DFT results

formula  symmetry  case  method  result  expt.
BiSbSe3S  Cm  temperature: 300  Boltzmann equation in r2SCAN+rVV10  Tr(κL)/3 at 300 K from DFT (r2SCAN) and the Boltzmann transport equation 1.17 W/m-K; lowest principal lattice thermal conductivity at 300 K from the phonon Boltzmann equation with r2SCAN force constants 0.35 W/m-K; lattice thermal conductivity anisotropy ratio κ_max/κ_min at 300 K (BTE, r2SCAN) 6.58; mean fractional phonon linewidth at T = 300 K from r²SCAN Boltzmann transport calculations 4.63 %; relative coherence contribution to the lattice thermal conductivity at 300 K (BTE, r2SCAN) 13.92 %  -
Cs4Pt3S5  R-3c  -  r2SCAN  shear modulus 7 GPa; Young's modulus (Y) 19 GPa  -
MnP-type PdGe  Pnma  -  r2SCAN  λ⟨ω²⟩ 75 meV²; ω_log (r2SCAN, with any SOC correction) 13.1 meV  -
Pb2FeTaO6  I4mm  -  HSE06  maximum on-site magnetic moment 3.86 Bohr magnetons; saturation magnetic polarisation Js 0.00 T; min(E_non-FM) − EFM -7 meV per magnetic atom  Pb2FeTaO6 (alloy, R3m): ordered moment = 3.08 μB (for Fe, 10 K, neutron powder diffraction)
Li3Pt2In3  P-4m2  -  r2SCAN  volume per atom 16.8 A^3/atom  -
CoBe8  I4/mmm  -  a learned potential, on a structure that the potential relaxed and DFT didn't  volume after relaxation with a machine-learning interatomic potential instead of DFT 8.05 A^3/atom; E_f (MLIP energy and geometry, not DFT-relaxed) -0.075 eV atom⁻¹; energy relative to competing phases from a machine-learning potential, on a geometry optimized with the potential but not with DFT 41 meV/atom  -
ZnIn22SnO32(0001) slab  R3m  -  r2SCAN+rVV10  E_surf 0.71 J/m²  -
OsW2Te4  P1  -  Boltzmann equation in r2SCAN+rVV10  relative coherence contribution to the lattice thermal conductivity at 300 K (BTE, r2SCAN) 0.90 %; lattice thermal conductivity anisotropy ratio κ_max/κ_min at 300 K (BTE, r2SCAN) 1.10; lowest principal lattice thermal conductivity at 300 K from the phonon Boltzmann equation with r2SCAN force constants 5.34 W/m-K; mean fractional phonon linewidth at T = 300 K from r²SCAN Boltzmann transport calculations 0.57 %; Tr(κL)/3 at 300 K from DFT (r2SCAN) and the Boltzmann transport equation 5.58 W/m-K  -
Zr2B2N  P-6m2  -  r2SCAN  bulk modulus B0 250 GPa  -
ThIrSb  P-62m  -  r2SCAN  ΔHf -0.89 eV atom⁻¹  -
CrB4O6N  P63/m  -  r2SCAN+U  mass density 3.27 g cm⁻³; formation energy with respect to competing phases 150 meV/atom  -
Tl3GeTe3  R-3  temperature: 600, bands: hse06, doping: 19  Boltzmann transport at a constant relaxation time (r2SCAN's bands fitted to HSE06's, with spin-orbit coupling)  p-type Seebeck coefficient S (10¹⁹ cm⁻³, 600 K, CRTA) 501 uV/K; m*_cond (10¹⁹ holes/cm³, 600 K) 1.32 m_0; Nv*K* (p-type, 10¹⁹ cm⁻³, 600 K) 2.5; maximum p-type power factor at 600 K (τ = 10 fs) 25.8 μW/(cm K²); p-type PF_max (best axis, 600 K, τ = 10 fs) 28.4 μW/(cm K²); p-type PF_best/PF_worst at 600 K and the optimal doping for the best axis 1.4  -